Calculated properties

Calculations on B3Ba6BiS12 (P21/c) with RPBE (remark: it relaxed far from the starting structure) yield a heat of formation of -1.37 eV atom⁻¹.
Calculations on K2Mo2O7 (P-1) with revPBE+D3 yield a heat of formation of -2.02 eV atom⁻¹.
With optB88-vdW, we obtain for pyrochlore Hf2La2O7 a heat of formation of -3.85 eV atom⁻¹.
Calculations on Be2C (Fm-3m) with PBE0 yield a heat of formation of -0.29 eV atom⁻¹. In the lab, it shows a formation enthalpy of -116.97 kJ/mol (298 K).
Calculations on monoclinic GaTe (C2/m) with PBE+D3 yield a heat of formation of -0.31 eV atom⁻¹. Experimentally, GaTe (C2/m) has a formation enthalpy of -78 kJ/mol (298 K, calorimetry).
Calculations on BiVO2(SeO3)2 (P21/c) with r2SCAN yield a heat of formation of -1.43 eV atom⁻¹.
Calculations on molybdite (MoO3) with r2SCAN+D3 (remark: D3 may have made this false) yield a heat of formation of -2.04 eV atom⁻¹. When MoO3 (Pnma) is measured, the formation enthalpy is -745.3 kJ/mol (298 K, Kubaschewski thermochemical tables).
With rVV10, we obtain for Ge2Na2S6Zn (Cc) a heat of formation of -0.74 eV atom⁻¹.